{"formula": "tetragonal BaTiO3", "sg": "P4mm", "xc": "DFT (r2SCAN)", "volume [Å^3/atom]": 12.9, "experiment": "volume = 12.81 Å³/atom (298 K, diffraction)"}
{"formula": "LiHg2InSe2S2", "sg": "C2", "case": "(1+1) SL", "xc": "MACE-MPA-0 (machine-learned potential)", "E_form [eV/atom]": -0.54}
{"formula": "RbAlBiH", "sg": "R3m", "xc": "PET-MAD-S 1.6+D3(BJ) (machine-learned potential)", "volume [Å^3/atom]": 28.4}
{"formula": "SrCaVO3", "sg": "P2/m", "case": "(1+1) SL", "xc": "r2SCAN+D3(BJ)", "remark": "not the ground state", "largest local magnetic moment (spin contribution) [μ_B]": 2.450}
{"formula": "ZnSnO3", "case": "sheet, two layers, turned 180°, O over a deeper O", "xc": "HSE12s", "remark": "doubtful", "electron affinity [eV]": 6.08}
{"formula": "Rh2AlIn", "sg": "Fm-3m", "case": "(1+1) SL", "xc": "DFT (LDA)", "volume [Å^3/atom]": 14.5}
{"formula": "Sr2MgZnP2F2", "sg": "P-4m2", "case": "(1+1) SL", "xc": "DD-r2SCANH", "median optical excitation energy [eV]": 5.841}
{"formula": "Hg3S2Se", "sg": "Cc", "xc": "DFT-PBEsol", "shear modulus (VRH average) [GPa]": 15.17, "VRH Young's modulus [GPa]": 41.80, "Poisson's ratio (Voigt–Reuss–Hill average)": 0.378, "polycrystalline longitudinal elastic wave velocity v_l [km s⁻¹]": 3.158, "transverse sound velocity v_t of the polycrystalline aggregate [km s⁻¹]": 1.400, "Debye temperature from elastic constants [K]": 157.5}
{"formula": "HfTiRhAu3", "sg": "P4mm", "case": "(1+1) SL", "xc": "PET-OMat-S (machine-learned potential)", "B_0 [GPa]": 159}
{"formula": "Zr2SnPt", "sg": "C2/m", "case": "(2+2) SL", "xc": "MACE-MPA-0 (machine-learned potential)", "B_0 [GPa]": 122}
{"formula": "Cs2PdBiSb", "sg": "C2/m", "case": "(2+2) SL", "xc": "DFT-PBEsol", "remark": "doubtful: differences from other cells or methods may come from unequal k-meshes, smearings or other settings", "volume [Å^3/atom]": 38.4}
{"formula": "A15 V3Sn", "xc": "DFT-PBEsol", "volume [Å^3/atom]": 14.7, "experiment": "volume = 15.35 Å³/atom (diffraction)"}
{"formula": "HfZrI4Cl2", "sg": "C2", "case": "(1+1) SL", "xc": "rev-vdW-DF2", "volume [Å^3/atom]": 34.5}
{"formula": "Hf2Zr2CuZnGa2", "sg": "R-3m", "case": "(2+2) SL", "xc": "SCAN", "DOS near E_F (about ±0.4 eV) [states/eV per atom]": 0.603}
{"formula": "ZrTiSi2O8", "sg": "I-4m2", "case": "1 + 1 superlattice", "xc": "hybrid DFT (HSE06)", "orientationally averaged effective hole mass (harmonic average) [m_0]": 2.131}
{"formula": "Cr4AsP", "sg": "P4/mmm", "case": "(1+1) SL", "xc": "DFT-PBEsol", "remark": "not the ground state", "E_form [eV/atom]": 0.12}
{"formula": "Ti4PdCu", "sg": "Cmmm", "xc": "MS-PBEl", "DOS near E_F (about ±0.4 eV) [states/eV per atom]": 0.693}
{"formula": "HfMn2AsP", "sg": "P4/mmm", "case": "(1+1) SL", "xc": "OFR2", "DOS near E_F (about ±0.4 eV) [states/eV per atom]": 0.791}
{"formula": "Cs3RbSn4Sb4", "sg": "Cm", "xc": "DFT (r2SCAN)", "m_e* [m_0]": 0.16}
{"formula": "LiSmSe2", "sg": "R-3m", "xc": "DFT-PBEsol", "cell parameter a [Å]": 4.122, "c lattice constant [Å]": 18.86, "density [g/cc]": 5.657, "mean nearest-neighbor separation [Å]": 2.837, "avg. distance from Se to its 6 NNs [Å]": 2.853}
{"formula": "Hf4GaGe", "sg": "P4/nbm", "case": "(1+1) SL", "xc": "rMS-RPBEl", "DOS near E_F (about ±0.4 eV) [states/eV per atom]": 0.726}
{"formula": "monoclinic CoGe", "xc": "hybrid DFT (HSE06)", "DOS near E_F (about ±0.4 eV) [states/eV per atom]": 0.297}
{"formula": "HfNbSi2C4", "sg": "Pm", "case": "(2+2) SL", "xc": "WC", "remark": "doubtful: it includes the strain energy of another functional's geometry", "E_form [eV/atom]": -0.05}
{"formula": "IrGe", "sg": "Pnma", "xc": "DFT-PBEsol", "589 nm reflectivity [%]": 43.29, "optical constant k at λ = 589 nm": 2.151, "refractive index at 193 nm": 2.222, "optical constant k at λ = 193 nm": 2.525}
{"formula": "ZrCoGe", "sg": "Pnma", "xc": "DFT (r2SCAN)", "DOS near E_F (about ±0.4 eV) [states/eV per atom]": 0.667}
{"formula": "cubic CaSiO3 perovskite", "xc": "RPA@r2SCAN", "E_form [eV/atom]": -3.12, "experiment": "CaSiO3 (β, P-1): formation enthalpy = -1635.7 kJ/mol (298 K)"}
{"formula": "Y3GaN", "sg": "Pm-3m", "xc": "hybrid DFT (HSE06)", "remark": "doubtful: it includes the strain energy of another functional's geometry", "E_form [eV/atom]": -1.12}
{"formula": "MgAlGaSe4", "sg": "P2", "case": "(2+2) SL", "xc": "DFT-PBEsol", "volume [Å^3/atom]": 24.9}
{"formula": "MgRuZn", "sg": "Amm2", "xc": "DFT (r2SCAN)", "remark": "doubtful: it includes the strain energy of another functional's geometry", "E_form [eV/atom]": 0.01}
{"formula": "Ti2CdAu", "sg": "P2_1/m", "case": "(4+4) SL", "xc": "DFT (r2SCAN)", "E_form [eV/atom]": -0.24}
{"formula": "CoGaGe", "sg": "Pnma", "xc": "DFT-PBEsol", "volume [Å^3/atom]": 14.3}
{"formula": "MgAuB4", "sg": "P6/mmm", "case": "2 + 2 superlattice", "xc": "PBEsol+SOC", "DOS near E_F (about ±0.4 eV) [states/eV per atom]": 0.275}